Computed values

We ran MACE-MPA-0 (machine-learned potential) on As5In6Sb in P3m1 and found that its bulk modulus K is 49 GPa.
We ran DFT-PBEsol on BInN2 in P-4m2 and found that its bulk modulus K is 219 GPa.
We ran MACE-MPA-0 (machine-learned potential) on FePt6Si in P4/mmm and found that its bulk modulus K is 243 GPa.
We ran r2SCAN+rVV10 on zirconium(IV) oxide in Fm-3m (constrained to the CeO2 lattice) and found that its bulk modulus K is 102 GPa. In experiments on ZrO2 (cubic, Fm-3m), the bulk modulus is 239 GPa (film, nanostructure, nanocrystalline, 5-10 nm grains, stabilizer-free, derived from indentation, nanoindentation).
We ran PET-OMat-S (machine-learned potential) on N8Si5Zr in I-4 (remark: doubtful: the cell is unstable against strain in DFT) and found that its bulk modulus K is 218 GPa.
We ran PET-OMat-S (machine-learned potential) on cadmium(II) selenide in Fm-3m and found that its bulk modulus K is 62 GPa. In experiments on it, the bulk modulus is 74 GPa (6-coordinate, high-pressure phase).
We ran PET-OMAD-S (machine-learned potential) on rocksalt scandium(III) nitride (constrained to the HfN lattice) and found that its bulk modulus K is 188 GPa. Measurements on ScN (Fm-3m) find a bulk modulus of 221 GPa (powder, synchrotron XRD in a diamond anvil cell to 53.9 GPa).
When half-Heusler LiZnAs in F-43m is calculated with PBEsol+D3, the bulk modulus K is 62 GPa.
We ran DFT-PBE on In3AlO6 in R3 and found that its bulk modulus K is 163 GPa.
We ran MACE-MPA-0 (machine-learned potential) on alpha-trisilicon tetranitride in P31c and found that its bulk modulus K is 223 GPa. Experimentally, Si3N4 (P31c) has a bulk modulus of 228.5 GPa (α).
We ran PET-OMat-S (machine-learned potential) on C2MoSi in R3m and found that its bulk modulus K is 202 GPa.
We ran EAM (force field) on CoFe2Ni in P3m1 and found that its bulk modulus K is 138 GPa.
When RuCoSi4 in R-3m is calculated with PET-OMat-S (machine-learned potential), the bulk modulus K is 159 GPa.
We ran PET-MAD-S 1.6 (machine-learned potential) on In5N6Sc in P31m and found that its bulk modulus K is 136 GPa.
When TiWRh3Co3 in P-4m2 is calculated with SevenNet-0 (machine-learned potential), the bulk modulus K is 208 GPa.
When CaS2Sr in R-3m is calculated with MACE-MPA-0 (machine-learned potential), the bulk modulus K is 54 GPa.
When F3KPd in Pm-3m is calculated with DFT-r2SCAN, the bulk modulus K is 81 GPa.
When B2 AlIr is calculated with CHGNet 0.3.0 (machine-learned potential), the bulk modulus K is 224 GPa.
We ran DFT-PBEsol on InN3Sc2 in P-3m1 and found that its bulk modulus K is 202 GPa.
When CrN6NbZr4 in P-3m1 is calculated with PET-OMat-S (machine-learned potential), the bulk modulus K is 242 GPa.
When GaAlAsSb in R3m is calculated with MACE-MPA-0 (machine-learned potential), the bulk modulus K is 57 GPa.
When cubic O3SnTi is calculated with PBE+U, the bulk modulus K is 172 GPa. As measured, O3SnTi (R-3) has a bulk modulus of 23 GPa (synchrotron powder diffraction in a diamond anvil cell to 19 GPa).
When CdTe4Zn3 in P-43m is calculated with DFT-PBEsol, the bulk modulus K is 48 GPa.
We ran PET-OMat-S (machine-learned potential) on PdPtSi2 in Pmn21 and found that its bulk modulus K is 158 GPa.
When Al3As2Ga2Sb3 in R3m is calculated with PET-OMat-S (machine-learned potential), the bulk modulus K is 52 GPa.
We ran SevenNet-0 (machine-learned potential) on Sr2NiCoO6 in P4/mmm and found that its bulk modulus K is 114 GPa.
We ran SevenNet-0 (machine-learned potential) on F7Li4Ni in F-43m and found that its bulk modulus K is 45 GPa.
We ran WC on B2 AuZn in Pm-3m and found that its bulk modulus K is 142 GPa. Experiment gives it a bulk modulus of 122 GPa (neutron scattering in a pressure cell).
We ran DFT-PBE on inverse perovskite Ba3OPb in Pm-3m and found that its bulk modulus K is 34 GPa.
We ran GFN1-xTB (tight binding) on As2In5P3 in R3m and found that its bulk modulus K is 61 GPa.
When HfO8SiSn2 in C2/m is calculated with MACE-MPA-0 (machine-learned potential), the bulk modulus K is 195 GPa.
We ran optB88-vdW on BrISn in P3m1 and found that its bulk modulus K is 16 GPa.